First-principles data

- Al4Sb3As (P-43m): PBEsol hole effective mass (harmonic mean over directions) 0.161 mₑ
- Ni2Fe (I4/mmm): PET-OMat-S (machine-learned potential) ΔEf -0.1 eV atom⁻¹
- PbSiSb2 (R3m): LDA cell volume per atom 33 Å3/atom
- Ga2YLaO6 (P4/mmm): HSE06 theoretical direct gap Eg,dir 4.559 eV
- Al2B2N3Sb (Pmm2): PBE+D3(BJ) cell volume per atom 14 Å3/atom
- NiPt3GeSi3 (Pm): RPBE (remark: doubtful: it includes the strain energy of another functional's geometry) ΔEf -0.5 eV atom⁻¹
- Cu3Li3PAs (P3m1), uniaxial [1-100] strain of +2%: r2SCAN theoretical band gap 0.0 eV
- PtTiSe2Te2 (P3m1), +0.75% equibiaxial strain in (0001): PBE+D3(BJ) lattice parameter a 3.809 Å, c-axis lattice parameter 22.05 Å, calculated density 7.864 g/cm3, average nearest-neighbor distance 2.619 Å, shortest Ti–neighbor distance in the first coordination shell 2.572 Å, largest Ti–ligand distance in the first coordination shell 2.808 Å
- Heusler Ni2FeSi (Fm-3m): PBE N(E) within ~0.2 eV of EF 0.772 states/eV per atom, Fermi velocity averaged over the Fermi surface 3.607 10⁵ m/s, spin polarisation of the electronic states near the Fermi level -42.81 %, largest single-site spin moment (m_max) 2.629 μ_B
- SnGe5N8 (F-43m): PET-MAD-S 1.6 (machine-learned potential) cell volume per atom 10 Å3/atom
- AlInN2 (I-42d), +3.6% equibiaxial strain in (001): PBEsol lowest zone-center optical phonon frequency (negative if imaginary) 152.4 cm-1
- HgTi2C2 (P4mm), +1.5% strain along the [110] axis, no transverse cell relaxation: LDA N(E) within ~0.2 eV of EF 0.313 states/eV per atom
- SnZnO3 (Cm): SevenNet-l3i5 (machine-learned potential) bulk elastic modulus 92 GPa
- Ni9Al2Ge (P4/mmm): LDA largest single-site spin moment (m_max) 0.171 μ_B
- NiCoHfSi2 (I-4m2): PBEsol cell volume per atom 13 Å3/atom
- WGe2SiO8 (Cmm2): PBEsol lattice parameter a 6.196 Å, lattice parameter b 6.271 Å, c-axis lattice parameter 5.980 Å, calculated density 6.936 g/cm3, average nearest-neighbor distance 1.852 Å
- TiSiO4 (F-43m), input structure in space group I-4: GW (G0W0 from LDA) theoretical direct gap Eg,dir 7.509 eV
- TaScPb2O6 (P4/mmm), 2 GPa: r2SCAN cell volume per atom 13 Å3/atom
- MnCrTi (Amm2): PBE lattice parameter a 7.812 Å, lattice parameter b 4.810 Å, c-axis lattice parameter 8.330 Å
- Al6NiCu2Ru3 (Cmmm): TPSS N(E) within ~0.4 eV of EF 0.286 states/eV per atom
- Zr2SSe3 (P3m1): LDA (remark: doubtful: the gap is so narrow that the bands may be crossed or inverted) theoretical direct gap Eg,dir 0.867 eV
- cubic AlLaO3: HSE06 theoretical band gap 4.9 eV [measured: AlLaO3 (R-3c): band gap 5.6 eV (single crystal, optical measurement)]
- SnHf2Ba3O9 (P-3m1): MACE-MPA-0 (machine-learned potential) single-crystal elastic constant C44 92.31 GPa
- VTi2C3 (Immm): PET-OMAD-S (machine-learned potential) (remark: without LO-TO splitting) highest-frequency Γ mode without LO–TO splitting 675 cm-1
- Pt5Ba (P6/mmm): PBEsol lattice parameter a 5.532 Å, c-axis lattice parameter 4.297 Å, calculated density 16.23 g/cm3, average nearest-neighbor distance 2.763 Å, shortest Ba–neighbor distance in the first coordination shell 3.194 Å, largest Ba–ligand distance in the first coordination shell 3.502 Å [measured: a = 5.505, c = 4.342 Å (CaCu5 type, quenched high-temperature phase), density 16.21 g/cm³ (CaCu5 type, X-ray density, X-ray powder diffraction)]
- GaBAsSb (R3m), 5 GPa: LDA volumetric change -6.208 %
- corundum-type In2O3 (R-3c): RPBE+D3 theoretical direct gap Eg,dir 1.080 eV [measured: In2O3 (Ia-3): band gap 2.61 eV]
- Zn3MgS3Te (P3m1), uniaxial [11-20] strain of +3%: HSE06 theoretical band gap 1.2 eV
- MoP (P6_3/mmc): PET-MAD-S 1.6 (machine-learned potential) cell volume per atom 14 Å3/atom [measured: MoP (P-6m2): volume 14.35 Å³/atom (diffraction)]
- Al3As2Sb (I-4m2), +1% equibiaxial strain in (001): r2SCAN (remark: without LO-TO splitting) highest-frequency Γ mode without LO–TO splitting 368 cm-1
- CaCrO4 (I41/amd), +1.5% biaxial strain in the (001) plane: PBE energy relative to the unstrained structure 1.807 meV atom⁻¹, average in-plane stress (tensile positive) 1.584 GPa
- PbCuCoMn (F-43m): PBEsol net spin moment 1.0 μ_B/atom